{"compound": "BaPd2Al5", "space_group": "Immm", "method": "r2SCAN meta-GGA", "a-axis lattice constant [Å]": 4.205, "b-axis lattice constant [Å]": 7.345, "c lattice constant [Å]": 10.27, "ρ_calc [g/cm^3]": 5.081, "mean nearest-neighbour (NN) spacing [Å]": 2.603}
{"compound": "Ba2SrCaS4", "space_group": "No. 10", "method": "HSE06 hybrid DFT", "a-axis lattice constant [Å]": 7.513, "b-axis lattice constant [Å]": 4.338, "c lattice constant [Å]": 7.540, "ρ_calc [g/cm^3]": 3.801, "mean nearest-neighbour (NN) spacing [Å]": 3.020}
{"compound": "Cs2NaMnH6", "space_group": "P-3m1", "method": "DFT (PBEsol)", "a-axis lattice constant [Å]": 6.173, "c lattice constant [Å]": 5.598, "ρ_calc [g/cm^3]": 3.144, "mean nearest-neighbour (NN) spacing [Å]": 2.003, "d_min(Cs–first shell) [Å]": 3.031, "maximum first-shell bond length around cesium [Å]": 3.119}
{"compound": "CH2ClI", "space_group": "Pna21", "system": "+0.5% biaxial strain in the (001) plane", "method": "r²SCAN+D3(BJ)", "a-axis lattice constant [Å]": 8.046, "b-axis lattice constant [Å]": 4.670, "c lattice constant [Å]": 21.15, "ρ_calc [g/cm^3]": 2.949, "mean nearest-neighbour (NN) spacing [Å]": 1.435, "d_min(Cl–first shell) [Å]": 1.767, "experimental value": "CH2ClI (Pna21): a = 7.967, b = 4.87, c = 21.351 Å (180 K, diffraction, on the paper's own axes)"}
{"compound": "C6H2Cl2O4", "space_group": "No. 14", "method": "r²SCAN+D3(BJ)", "a-axis lattice constant [Å]": 7.547, "b-axis lattice constant [Å]": 5.478, "c lattice constant [Å]": 9.931, "ρ_calc [g/cm^3]": 2.042, "mean nearest-neighbour (NN) spacing [Å]": 1.259, "β angle of the conventional unit cell [degrees]": 124.1, "experimental value": "a = 7.534 Å (single crystal, 100 K, single-crystal X-ray diffraction, on the paper's own axes)"}
{"compound": "HgGaBr4", "space_group": "No. 2", "method": "HSE06+D3", "a-axis lattice constant [Å]": 6.855, "b-axis lattice constant [Å]": 7.021, "c lattice constant [Å]": 9.947, "ρ_calc [g/cm^3]": 4.823, "mean nearest-neighbour (NN) spacing [Å]": 2.382, "d_min(Br–first shell) [Å]": 2.311}
{"compound": "Mn3AlB4", "space_group": "No. 47", "method": "DFT (PBEsol)", "a-axis lattice constant [Å]": 2.796, "b-axis lattice constant [Å]": 2.917, "c lattice constant [Å]": 8.103, "ρ_calc [g/cm^3]": 5.905, "mean nearest-neighbour (NN) spacing [Å]": 1.952, "d_min(B–first shell) [Å]": 1.727}
{"compound": "Se", "space_group": "No. 20", "system": "-0.5% strain applied along the [100] axis", "method": "rev-vdW-DF2", "a-axis lattice constant [Å]": 5.357, "b-axis lattice constant [Å]": 8.963, "c lattice constant [Å]": 4.678, "ρ_calc [g/cm^3]": 4.670, "mean nearest-neighbour (NN) spacing [Å]": 2.309, "d_min(Se–first shell) [Å]": 2.309, "experimental value": "unstrained Se (phase not stated): density 4.81 g/cm³ (printed as specific gravity)"}